{"compound": "AlB2-type LuB2", "space_group": "P6/mmm", "method": "DFT (PBEsol)", "lattice constant a [Å]": 3.213, "lattice constant c [Å]": 3.661, "experiment": "a = 3.246, c = 3.704 Å (hexagonal)"}
{"compound": "B2 LuPd", "method": "PBE+D3", "lattice constant a [Å]": 3.400, "experiment": "a = 3.415 Å (diffraction)"}
{"compound": "Be2SiO4", "space_group": "R-3", "method": "DFT (LDA)", "lattice constant a [Å]": 12.367, "lattice constant c [Å]": 8.168, "experiment": "a = 12.472, c = 8.252 Å (phenacite)"}
{"compound": "M-type hexaferrite SrFe12O19", "method": "HSE06+D3", "remark": "D3 may have made this false", "lattice constant a [Å]": 5.852, "lattice constant c [Å]": 22.870, "experiment": "a = 5.88 Å"}
{"compound": "monoclinic Na2In2GeSe6", "space_group": "Cc, No. 9", "method": "revPBE", "lattice constant a [Å]": 13.024, "lattice constant b [Å]": 8.598, "lattice constant c [Å]": 13.309, "cell angle β [degrees]": 108.09}
{"compound": "cubic spinel cadmium indate", "method": "BLYP", "lattice constant a [Å]": 9.422, "experiment": "a = 9.166 Å (spinel, powder)"}
{"compound": "LuCo3", "space_group": "R-3m", "method": "BEEF-vdW", "lattice constant a [Å]": 4.968, "lattice constant c [Å]": 24.157, "experiment": "a = 4.955, c = 24.101 Å (PuNi3 type, X-ray diffraction)"}
{"compound": "orthorhombic aluminium oxyhydroxide", "space_group": "Pmn21, No. 31", "method": "revTPSS", "lattice constant a [Å]": 2.845, "lattice constant b [Å]": 4.269, "lattice constant c [Å]": 4.740, "experiment": "a = 2.832, b = 4.224, c = 4.713 Å (diffraction, on the paper's own axes)"}